C8H20Cu2I2N4S4 (P-1, no. 2), external pressure of 0.5 GPa by r²SCAN+D3(BJ) => computed band gap 2.2 eV
SnAu (R-3m) by DFT (PBEsol) (remark: doubtful) => shortest distance from Au to another atom 2.833 Å
Hf2Ta5 (I4/mmm) by DFT (r2SCAN) => volume 19 Å³/atom
Pd3In (Pm-3m, no. 221), +1.2% equibiaxial strain in (110) by SCAN+rVV10 => density of states within about 0.2 eV of the Fermi level 0.769 states/eV per atom, mean Fermi velocity 3.734 10⁵ m/s, energy relative to the unstrained cell 2.938 meV/atom, mean in-plane stress, positive in tension 2.773 GPa
TaFeNi2 (I4/mmm, no. 139) by PET-OMat-S (machine-learned potential) => bulk modulus 170 GPa
Sr2ZrPtO6 (I4/m, no. 87) by DFT (PBEsol) (remark: doubtful) => electron effective mass 0.43 m_e
Hf5TiRh8In2 (P2/m, no. 10), -2.4% equibiaxial strain in (100) by DFT (r2SCAN) => lattice constant a 8.079 Å, lattice constant b 4.401 Å, lattice constant c 7.860 Å, density 12.47 g/cm³, mean distance to the nearest neighbour 2.646 Å, shortest distance from In to its first shell of neighbours 2.748 Å
Al4SbAs3 (Amm2, no. 38) by DFT (PBEsol) => electron effective mass 0.14 m_e
BaZrAs2 (P6_3/mmc, no. 194) by hybrid DFT (HSE06) => density of states within about 0.2 eV of the Fermi level 0.101 states/eV per atom
Co5PbGe (P4/mmm, no. 123) by DFT (r2SCAN) (remark: doubtful: the cell isn't fully relaxed) => formation energy 0.4 eV/atom
HfPd3Si4 (Pm) by DFT (PBEsol) => mean distance from the Pd site to its first shell of neighbours 2.554 Å
NaCl-type gallium telluride by DFT (r2SCAN) => volume 25 Å³/atom [experiment: GaTe (C2/m): volume 29.94 Å³/atom (diffraction)]
In4Ga2N3As3 (P-4m2, no. 115) by LAK => density of states within about 0.4 eV of the Fermi level 0.132 states/eV per atom
zirconium disulfide (ZrS2) (R-3m, no. 166) by HSE06+D3(BJ) => computed smallest direct gap 2.476 eV
BaSrLaFeO6 (F-43m) by TM (remark: not the ground state) => magnetic moment 0.3 μB/atom
Co6Sn5Al (Cmmm), spins ferromagnetic by DFT (PBEsol) => volume 14 Å³/atom